{"compound": "ScTaInC", "space_group": "P6̄m2, hexagonal", "system": "ordering with P6̄m2 symmetry, 0% of pairs unlike", "method": "DFT (PBE)", "crystal density [g/cm³]": 8.570, "average distance from each atom to its closest neighbor [angstrom]": 2.450, "unit-cell edge length a [angstrom]": 3.260, "c [angstrom]": 29.70}
{"compound": "Ta₃V₇C₆", "space_group": "P6̄2m, hexagonal", "method": "DFT (PBEsol)", "crystal density [g/cm³]": 9.837, "average distance from each atom to its closest neighbor [angstrom]": 2.194, "unit-cell edge length a [angstrom]": 6.440, "c [angstrom]": 4.566, "average C-site bond length (11 nearest neighbors) [angstrom]": 2.383}
{"compound": "AlB₃As₄", "space_group": "P6̄m2, hexagonal", "method": "PBE+D3(BJ)", "crystal density [g/cm³]": 3.817, "average distance from each atom to its closest neighbor [angstrom]": 2.073, "unit-cell edge length a [angstrom]": 3.591, "average As-site bond length (3 nearest neighbors) [angstrom]": 2.073}
{"compound": "TiTaNbSi₆", "space_group": "P2, monoclinic", "method": "DFT (r2SCAN)", "crystal density [g/cm³]": 6.315, "average distance from each atom to its closest neighbor [angstrom]": 2.561, "unit-cell edge length a [angstrom]": 4.752, "lattice parameter b [angstrom]": 6.567, "c [angstrom]": 4.765, "β angle of the conventional unit cell [deg]": 119.9}
{"compound": "GaAl2P3", "space_group": "P3m1", "method": "DFT (PBE)", "crystal density [g/cm³]": 2.874, "average distance from each atom to its closest neighbor [angstrom]": 2.382, "unit-cell edge length a [angstrom]": 3.893, "c [angstrom]": 9.534, "average P-site bond length (4 nearest neighbors) [angstrom]": 2.384}
{"compound": "SnTiS₄", "space_group": "P3̄m1, trigonal", "method": "PBE+D3(BJ)", "crystal density [g/cm³]": 3.982, "average distance from each atom to its closest neighbor [angstrom]": 2.498, "unit-cell edge length a [angstrom]": 3.533, "c [angstrom]": 11.37, "average Sn-site bond length (6 nearest neighbors) [angstrom]": 2.547}
{"compound": "NiCu", "space_group": "Cmmm", "method": "DFT (PBEsol)", "crystal density [g/cm³]": 9.352, "average distance from each atom to its closest neighbor [angstrom]": 2.420, "unit-cell edge length a [angstrom]": 2.581, "lattice parameter b [angstrom]": 4.094, "c [angstrom]": 4.109, "shortest Ni–X distance (X any atom) [angstrom]": 2.420}
{"compound": "MnFe₂Pd₃Ni₆", "space_group": "Pmm2, orthorhombic", "method": "DFT (PBEsol)", "crystal density [g/cm³]": 9.748, "average distance from each atom to its closest neighbor [angstrom]": 2.543, "unit-cell edge length a [angstrom]": 3.612, "lattice parameter b [angstrom]": 3.624, "c [angstrom]": 10.91, "average Pd-site bond length (12 nearest neighbors) [angstrom]": 2.562}
{"compound": "TiCrCN", "space_group": "R3m, rhombohedral", "method": "DFT (r2SCAN)", "remark": "not the ground state", "crystal density [g/cm³]": 5.545, "average distance from each atom to its closest neighbor [angstrom]": 2.083, "unit-cell edge length a [angstrom]": 3.014, "c [angstrom]": 14.38, "average Cr-site bond length (6 nearest neighbors) [angstrom]": 2.104}
{"compound": "ScLuTa2O8", "space_group": "P2", "method": "DFT (PBE)", "crystal density [g/cm³]": 7.910, "average distance from each atom to its closest neighbor [angstrom]": 1.978, "unit-cell edge length a [angstrom]": 4.937, "lattice parameter b [angstrom]": 5.791, "c [angstrom]": 5.216, "β angle of the conventional unit cell [deg]": 92.23}
{"compound": "AlInN2", "space_group": "P4/nmm", "method": "DFT (PBE)", "crystal density [g/cm³]": 6.420, "average distance from each atom to its closest neighbor [angstrom]": 2.050, "unit-cell edge length a [angstrom]": 3.153, "c [angstrom]": 8.837, "average Al-site bond length (6 nearest neighbors) [angstrom]": 2.160}
{"compound": "Y₄Se₃", "space_group": "R3̄m, rhombohedral", "method": "DFT (PBEsol)", "crystal density [g/cm³]": 5.655, "average distance from each atom to its closest neighbor [angstrom]": 2.822, "unit-cell edge length a [angstrom]": 3.932, "average Y-site bond length (6 nearest neighbors) [angstrom]": 3.029}
{"compound": "rhombohedral diantimony triselenide", "space_group": "R3̄m, rhombohedral", "method": "PBE+D3(BJ)", "crystal density [g/cm³]": 6.079, "average distance from each atom to its closest neighbor [angstrom]": 2.835, "unit-cell edge length a [angstrom]": 4.023, "c [angstrom]": 28.08, "mean first-shell distance ⟨R⟩ for the Se site [angstrom]": 2.888, "experimental value": "Sb2Se3 (Pnma): density 5.81 g/cm³ (300 K); Sb2Se3 (R-3m): a = 4.02 Å (film, 15 nm, RHEED)"}
{"compound": "Zn3As2", "space_group": "Pn-3m", "method": "DFT (r2SCAN)", "crystal density [g/cm³]": 5.718, "average distance from each atom to its closest neighbor [angstrom]": 2.536, "unit-cell edge length a [angstrom]": 5.857, "average As-site bond length (6 nearest neighbors) [angstrom]": 2.536, "experimental value": "a = 5.81 Å (diffraction); Zn3As2 (phase not stated): density 5.528 g/cm³ (298 K)"}
{"compound": "BaSc2SnO6", "space_group": "R32", "method": "DFT (PBE)", "crystal density [g/cm³]": 5.293, "average distance from each atom to its closest neighbor [angstrom]": 2.066, "unit-cell edge length a [angstrom]": 5.732, "c [angstrom]": 14.62, "average Sn-site bond length (3 nearest neighbors) [angstrom]": 2.006}
{"compound": "ordered Ga₀.₅Al₀.₅Sb", "space_group": "R3m, rhombohedral", "method": "DFT (PBEsol)", "crystal density [g/cm³]": 4.877, "average distance from each atom to its closest neighbor [angstrom]": 2.655, "unit-cell edge length a [angstrom]": 4.346, "c [angstrom]": 42.49, "average Sb-site bond length (4 nearest neighbors) [angstrom]": 2.659}
{"compound": "BaSrFeBiO6", "space_group": "F-43m", "system": "+1% uniaxial strain along [110]", "method": "DFT (PBEsol)", "remark": "not the ground state", "crystal density [g/cm³]": 7.087, "average distance from each atom to its closest neighbor [angstrom]": 2.079, "d_min(Sr–first shell) [angstrom]": 2.720, "distance from Sr to its farthest first-shell neighbor [angstrom]": 3.092, "average transverse strain [%]": -0.319}
{"compound": "ordered Ga₀.₈₇₅In₀.₁₂₅As", "space_group": "Pm, monoclinic", "method": "DFT (r2SCAN)", "crystal density [g/cm³]": 5.329, "average distance from each atom to its closest neighbor [angstrom]": 2.460, "unit-cell edge length a [angstrom]": 6.648, "lattice parameter b [angstrom]": 8.069, "c [angstrom]": 6.984, "β angle of the conventional unit cell [deg]": 90.00}
{"compound": "CaZn₃O₄", "space_group": "Amm2, orthorhombic", "method": "DFT (r2SCAN)", "crystal density [g/cm³]": 4.547, "average distance from each atom to its closest neighbor [angstrom]": 1.985, "unit-cell edge length a [angstrom]": 3.382, "lattice parameter b [angstrom]": 7.854, "c [angstrom]": 8.256, "average Ca-site bond length (4 nearest neighbors) [angstrom]": 2.196}
{"compound": "PbBiSbSe₄", "space_group": "R3m, rhombohedral", "method": "rev-vdW-DF2", "crystal density [g/cm³]": 7.102, "average distance from each atom to its closest neighbor [angstrom]": 2.889, "unit-cell edge length a [angstrom]": 4.172, "c [angstrom]": 39.74, "average Pb-site bond length (3 nearest neighbors) [angstrom]": 2.858}
{"compound": "La₂Hf₂O₇ (LHO)", "space_group": "Cmc2₁, orthorhombic", "method": "DFT (PBEsol)", "crystal density [g/cm³]": 7.901, "average distance from each atom to its closest neighbor [angstrom]": 2.103, "unit-cell edge length a [angstrom]": 4.046, "lattice parameter b [angstrom]": 27.20, "c [angstrom]": 5.705, "mean first-shell distance ⟨R⟩ for the Hf site [angstrom]": 2.055, "experimental value": "La2Hf2O7 (pyrochlore, Fd-3m): density 7.84 g/cm³"}
{"compound": "ScPb₂BiO₆", "space_group": "Fm3̄m, cubic", "method": "DFT (PBE)", "crystal density [g/cm³]": 8.705, "average distance from each atom to its closest neighbor [angstrom]": 2.258, "unit-cell edge length a [angstrom]": 8.355, "average Bi-site bond length (6 nearest neighbors) [angstrom]": 2.095}
{"compound": "TlAsS2", "space_group": "R-3m", "method": "DFT (r2SCAN)", "crystal density [g/cm³]": 6.223, "average distance from each atom to its closest neighbor [angstrom]": 2.739, "unit-cell edge length a [angstrom]": 3.786, "c [angstrom]": 22.14, "average As-site bond length (6 nearest neighbors) [angstrom]": 2.598, "experimental value": "TlAsS2 (phase not stated): density 5.53 g/cm³"}
{"compound": "MnP (manganese monophosphide)", "space_group": "P6₃/mmc, hexagonal", "method": "DFT (r2SCAN)", "remark": "not the ground state", "crystal density [g/cm³]": 5.088, "average distance from each atom to its closest neighbor [angstrom]": 2.412, "unit-cell edge length a [angstrom]": 3.463, "c [angstrom]": 5.399, "average P-site bond length (6 nearest neighbors) [angstrom]": 2.412, "experimental value": "MnP (Pnma): density 5.71 g/cm³"}
{"compound": "HfTa₇N₈", "space_group": "Cmmm, orthorhombic", "method": "DFT (r2SCAN)", "crystal density [g/cm³]": 14.96, "average distance from each atom to its closest neighbor [angstrom]": 2.183, "unit-cell edge length a [angstrom]": 6.249, "lattice parameter b [angstrom]": 17.79, "c [angstrom]": 3.109, "average Ta-site bond length (6 nearest neighbors) [angstrom]": 2.217}
{"compound": "TiNbCo2Si2", "space_group": "P21/m", "method": "DFT (PBE)", "crystal density [g/cm³]": 6.590, "average distance from each atom to its closest neighbor [angstrom]": 2.396, "unit-cell edge length a [angstrom]": 6.189, "lattice parameter b [angstrom]": 3.677, "c [angstrom]": 6.971, "β angle of the conventional unit cell [deg]": 90.00}
{"compound": "Ag3Cu3Sb2", "space_group": "Pmm2", "method": "DFT-LDA", "crystal density [g/cm³]": 9.673, "average distance from each atom to its closest neighbor [angstrom]": 2.662, "unit-cell edge length a [angstrom]": 4.247, "lattice parameter b [angstrom]": 5.654, "c [angstrom]": 5.417, "average Sb-site bond length (12 nearest neighbors) [angstrom]": 2.902}
{"compound": "Ca₂LiGe", "space_group": "F4̄3m, cubic", "method": "DFT (r2SCAN)", "crystal density [g/cm³]": 2.781, "average distance from each atom to its closest neighbor [angstrom]": 3.140, "unit-cell edge length a [angstrom]": 7.252, "average Ca-site bond length (8 nearest neighbors) [angstrom]": 3.140}
{"compound": "SmH₃O₃", "space_group": "P6₃/m, hexagonal", "method": "DFT (PBE)", "crystal density [g/cm³]": 5.041, "average distance from each atom to its closest neighbor [angstrom]": 1.192, "unit-cell edge length a [angstrom]": 6.449, "c [angstrom]": 3.684, "average Sm-site bond length (15 nearest neighbors) [angstrom]": 2.640, "experimental value": "density 5210 kg/m³ (hexagonal), a = 6.35, c = 3.65 Å (hexagonal)"}
{"compound": "wurtzite magnesium selenide", "space_group": "P6₃mc, hexagonal", "method": "DFT (PBE)", "crystal density [g/cm³]": 3.187, "average distance from each atom to its closest neighbor [angstrom]": 2.593, "unit-cell edge length a [angstrom]": 4.255, "c [angstrom]": 6.862, "average Se-site bond length (4 nearest neighbors) [angstrom]": 2.595, "experimental value": "a = 4.145, c = 6.723 Å (hexagonal); MgSe (rock salt, Fm-3m): density 4.2 g/cm³"}
{"compound": "zinc blende Si₀.₅Ge₀.₅", "method": "DFT-LDA", "crystal density [g/cm³]": 3.993, "average distance from each atom to its closest neighbor [angstrom]": 2.387, "unit-cell edge length a [angstrom]": 5.513, "shortest Si–X distance (X any atom) [angstrom]": 2.387}
{"compound": "ordered Mg₀.₅Hg₀.₅In₂S₄", "space_group": "F4̄3m, cubic", "system": "(110) in-plane biaxial strain of +4.5%", "method": "DFT (r2SCAN)", "crystal density [g/cm³]": 4.601, "average distance from each atom to its closest neighbor [angstrom]": 2.598, "d_min(Mg–first shell) [angstrom]": 2.513, "distance from Mg to its farthest first-shell neighbor [angstrom]": 2.608, "(110) out-of-plane strain [%]": -3.335}